ThSn2 (Cmcm): calculated and measured properties

Volume
- experiment: 27.79 Å³/atom (diffraction)
- calculated, the RPA on the volume (on r²SCAN's orbitals): 27.61 Å³/atom
- calculated, DFT-r2SCAN: 28.6 Å³/atom
- calculated, r²SCAN+rVV10: 28.17 Å³/atom
- calculated, DFT-PBE: 28.56 Å³/atom